MEAM (force field) run on CoFe3 [P4/mmm, tetragonal] (remark: without LO-TO splitting) finished: top zone-centre optical mode = 294 cm-1
r2SCAN run on Li4OS [P-43m, cubic] (remark: doubtful; without LO-TO splitting) finished: top zone-centre optical mode = 706 cm-1
PET-OMAD-S (machine-learned potential) run on BaSrTi2O6 [P4/mmm], +1.5% uniaxial strain along [001], other dimensions held (remark: without LO-TO splitting) finished: top zone-centre optical mode = 656 cm-1
PBE run on cubic NiAs2 (remark: without LO-TO splitting) finished: top zone-centre optical mode = 260 cm-1
PBEsol run on SnSSe, 2D form, in-plane εxx = εyy = +2.4% (remark: without LO-TO splitting) finished: top zone-centre optical mode = 310 cm-1
MACE-MPA-0 (machine-learned potential) run on ordered Ta0.5Nb0.5O2 [Cmmm, orthorhombic] (remark: without LO-TO splitting) finished: top zone-centre optical mode = 618 cm-1
PET-OMat-S (machine-learned potential) run on Li2GeCrS6 [R3, rhombohedral] (remark: without LO-TO splitting) finished: top zone-centre optical mode = 356 cm-1
PBE run on AgAlTe2 [P-3m1, trigonal], under biaxial strain of -1.5% in the (0001) plane (remark: without LO-TO splitting) finished: top zone-centre optical mode = 268 cm-1
PBEsol run on ordered HgS0.5Se0.5 [P-4m2, tetragonal], +1% axial strain in the [001] direction (remark: without LO-TO splitting) finished: top zone-centre optical mode = 227 cm-1
PBEsol run on ordered Ga0.25Al0.75N [P3m1, trigonal], under biaxial strain of +1.5% in the (0001) plane (remark: without LO-TO splitting) finished: top zone-centre optical mode = 792 cm-1
MACE-MPA-0 (machine-learned potential) run on ScAlO3 [R32, rhombohedral] (remark: without LO-TO splitting) finished: top zone-centre optical mode = 654 cm-1
MACE-MPA-0 (machine-learned potential) run on Mo2ZrN3 [P-3m1, trigonal] (remark: without LO-TO splitting) finished: top zone-centre optical mode = 518 cm-1
PBE run on zinc-blende InN, -1% axial strain in the [111] direction (remark: without LO-TO splitting) finished: top zone-centre optical mode = 442 cm-1 [experimental value: InN (F-43m): highest zone-centre phonon 457 cm⁻¹ (film, Raman scattering)]
LDA run on BAs [P63/mmc, hexagonal] (remark: without LO-TO splitting) finished: top zone-centre optical mode = 850 cm-1 [experimental value: BAs (zinc blende, F-43m): highest zone-centre phonon 698 cm⁻¹ (single crystal, 294 K, Raman spectroscopy)]
PW91 run on ordered In0.5Ga0.5S [P4/mmm, tetragonal] (remark: without LO-TO splitting) finished: top zone-centre optical mode = 234 cm-1
MACE-MPA-0 (machine-learned potential) run on Fe5Pd3Pt2 [R-3m, rhombohedral] (remark: without LO-TO splitting) finished: top zone-centre optical mode = 190 cm-1